In3P2As (space group Imm2) was studied in PBEsol+D3 (remark: without LO-TO splitting), where its highest phonon wavenumber at q = 0 (without LO–TO splitting) equals 331 cm⁻¹.

Within PET-OMat-S (machine-learned potential), TaRe (space group Cmmm) (+1% uniaxial strain along [010]) (remark: without LO-TO splitting) is found to have a highest phonon wavenumber at q = 0 (without LO–TO splitting) of 194 cm⁻¹.

Within GFN1-xTB (tight binding), GaAl2As3 (space group I-4m2) (+2% uniaxial strain along [001]) (remark: without LO-TO splitting) is found to have a highest phonon wavenumber at q = 0 (without LO–TO splitting) of 353 cm⁻¹.

Within PET-OMAD-S (machine-learned potential), BiSnSbSe4 (space group I-4m2) (remark: without LO-TO splitting) is found to have a highest phonon wavenumber at q = 0 (without LO–TO splitting) of 137 cm⁻¹.

ordered Mg0.8Cd0.2O (space group Immm) (under 2 GPa) was studied in DFT (PBEsol) (remark: without LO-TO splitting), where its highest phonon wavenumber at q = 0 (without LO–TO splitting) equals 616 cm⁻¹.

Within DFT (PBE), ordered Ba0.5Sr0.5TiO3 (space group P4/mmm) (uniaxial [001] strain of +0.75%) (remark: without LO-TO splitting) is found to have a highest phonon wavenumber at q = 0 (without LO–TO splitting) of 665 cm⁻¹.

Within PET-OMat-S (machine-learned potential), LuInGa2O6 (space group P-3m1) (remark: without LO-TO splitting) is found to have a highest phonon wavenumber at q = 0 (without LO–TO splitting) of 660 cm⁻¹.

AlIn2As2Sb (space group I-4m2) was studied in PW91 (remark: without LO-TO splitting), where its highest phonon wavenumber at q = 0 (without LO–TO splitting) equals 322 cm⁻¹.

Within PET-OMat-S (machine-learned potential), FeB-type TiSi (ε = +3% along [001], all other strain components zero) (remark: without LO-TO splitting) is found to have a highest phonon wavenumber at q = 0 (without LO–TO splitting) of 425 cm⁻¹.

Within DFT (PBE), BiCo2Zr2Sb (space group R3m) (remark: without LO-TO splitting) is found to have a highest phonon wavenumber at q = 0 (without LO–TO splitting) of 238 cm⁻¹.

ordered Sc0.5In0.5N (space group R-3m) (biaxial ε∥ = +3%, (11-20) plane) was studied in r2SCAN meta-GGA (remark: without LO-TO splitting), where its highest phonon wavenumber at q = 0 (without LO–TO splitting) equals 567 cm⁻¹.

γ-TiH (space group P4_2/mmc) (biaxial ε∥ = +1.2%, (001) plane) was studied in WC (remark: without LO-TO splitting), where its highest phonon wavenumber at q = 0 (without LO–TO splitting) equals 1446 cm⁻¹.

Cd3Se2Te (space group Cmc2_1) (uniaxial [100] strain of -1.2%) was studied in bond-order (force field) (remark: without LO-TO splitting), where its highest phonon wavenumber at q = 0 (without LO–TO splitting) equals 224 cm⁻¹.

Within DFT (PBEsol), MnS (space group Fm-3m) (remark: not the ground state; without LO-TO splitting) is found to have a highest phonon wavenumber at q = 0 (without LO–TO splitting) of 259 cm⁻¹. Experimentally, it has a highest zone-centre phonon of 185 cm⁻¹ (rock salt, infrared reflectance).

Within DFT (PBEsol), rock-salt InN (space group Fm-3m) (remark: without LO-TO splitting) is found to have a highest phonon wavenumber at q = 0 (without LO–TO splitting) of 278 cm⁻¹. As measured, InN (F-43m) has a highest zone-centre phonon of 457 cm⁻¹ (film, Raman scattering).

Within MACE-MPA-0 (machine-learned potential), Pb2PTaO6 (space group Amm2) (remark: without LO-TO splitting) is found to have a highest phonon wavenumber at q = 0 (without LO–TO splitting) of 867 cm⁻¹.

Within SevenNet-l3i5 (machine-learned potential), VZrN2 (space group P-3m1) (biaxial ε∥ = -3%, (0001) plane) (remark: without LO-TO splitting) is found to have a highest phonon wavenumber at q = 0 (without LO–TO splitting) of 580 cm⁻¹.

PbYPTe (space group P4/mmm) was studied in DFT (PBE) (remark: without LO-TO splitting), where its highest phonon wavenumber at q = 0 (without LO–TO splitting) equals 164 cm⁻¹.

β-CdAu (biaxial ε∥ = +0.8%, (001) plane) was studied in DFT (PBEsol) (remark: without LO-TO splitting), where its highest phonon wavenumber at q = 0 (without LO–TO splitting) equals 125 cm⁻¹.

ordered W0.5Mo0.5SSe (space group P-6m2) (biaxial ε∥ = +2.4%, (0001) plane) was studied in rev-vdW-DF2 (remark: without LO-TO splitting), where its highest phonon wavenumber at q = 0 (without LO–TO splitting) equals 437 cm⁻¹.

Within EAM (force field), WRe (space group Cmmm) (-2% biaxial strain in the (100) plane) (remark: without LO-TO splitting) is found to have a highest phonon wavenumber at q = 0 (without LO–TO splitting) of 235 cm⁻¹.

Sc4AlGaN6 (space group C2/m) (+0.8% biaxial strain in the (001) plane) was studied in DFT (PBEsol) (remark: without LO-TO splitting), where its highest phonon wavenumber at q = 0 (without LO–TO splitting) equals 650 cm⁻¹.

CoTiLu2O6 (space group Fm-3m) was studied in SevenNet-l3i5 (machine-learned potential) (remark: without LO-TO splitting), where its highest phonon wavenumber at q = 0 (without LO–TO splitting) equals 766 cm⁻¹.

Within PET-OMat-S (machine-learned potential), GeSiN2O (space group Cm) (remark: without LO-TO splitting) is found to have a highest phonon wavenumber at q = 0 (without LO–TO splitting) of 968 cm⁻¹.

Ti2MoHfO8 (space group P2) was studied in PET-OMat-S (machine-learned potential) (remark: without LO-TO splitting), where its highest phonon wavenumber at q = 0 (without LO–TO splitting) equals 778 cm⁻¹.

ordered PbZr0.5Hf0.5O3 (space group I4mm) was studied in MACE-MPA-0 (machine-learned potential) (remark: without LO-TO splitting), where its highest phonon wavenumber at q = 0 (without LO–TO splitting) equals 767 cm⁻¹.

CSi2N4 (space group P2_1/m) (uniaxial [010] strain of +1%) was studied in MACE-MPA-0 (machine-learned potential) (remark: without LO-TO splitting), where its highest phonon wavenumber at q = 0 (without LO–TO splitting) equals 947 cm⁻¹.

Within DFT-LDA, a 2D slab of ordered PtSe0.5Te0.5 (lattice fixed to that of Pt2STe) (remark: without LO-TO splitting) is found to have a highest phonon wavenumber at q = 0 (without LO–TO splitting) of 207 cm⁻¹.

GaBNP (space group P3m1) was studied in MACE-MPA-0 (machine-learned potential) (remark: without LO-TO splitting), where its highest phonon wavenumber at q = 0 (without LO–TO splitting) equals 594 cm⁻¹.

La2K2Sb2O (space group Imm2) was studied in MACE-MPA-0 (machine-learned potential) (remark: without LO-TO splitting), where its highest phonon wavenumber at q = 0 (without LO–TO splitting) equals 336 cm⁻¹.

AlGaScInO6 (space group R3) was studied in MACE-MPA-0 (machine-learned potential) (remark: without LO-TO splitting), where its highest phonon wavenumber at q = 0 (without LO–TO splitting) equals 646 cm⁻¹.

Within SevenNet-0 (machine-learned potential), BaCa2PbO (space group P4/mmm) (-0.5% biaxial strain in the (100) plane) (remark: without LO-TO splitting) is found to have a highest phonon wavenumber at q = 0 (without LO–TO splitting) of 266 cm⁻¹.